HSE06 gives ferroelectric lithium metaniobate a volume per atom of 11 Å³ per atom. Experimentally, it has a volume of 10.61 Å³/atom (293 K, diffraction).
r²SCAN predicts that lithium metagermanate [P212121] has a volume per atom of 11 Å³ per atom. In the lab, Li2GeO3 (Cmc21) shows a volume of 10.66 Å³/atom (diffraction).
PBEsol gives SnSTe [F-43m] a volume per atom of 28 Å³ per atom.
PET-OMat-S (machine-learned potential) gives BeLiP [P-6m2] (remark: doubtful: it relaxed to a cell whose proportions differ from the given one's by over 8%) a volume per atom of 12 Å³ per atom. In the lab, BeLiP (P4/nmm) shows a volume of 13.15 Å³/atom (diffraction).
LDA gives SrBa3 [Cmmm] a volume per atom of 52 Å³ per atom.
BEEF-vdW predicts that Ni2Nb [P6/mmm] has a volume per atom of 13 Å³ per atom.
r2SCAN+rVV10 gives BiAsSe3 [R3m] (3 GPa) a volume per atom of 24 Å³ per atom.
MACE-MPA-0 (machine-learned potential) predicts that NiMo3Ta2 [R-3m] has a volume per atom of 16 Å³ per atom.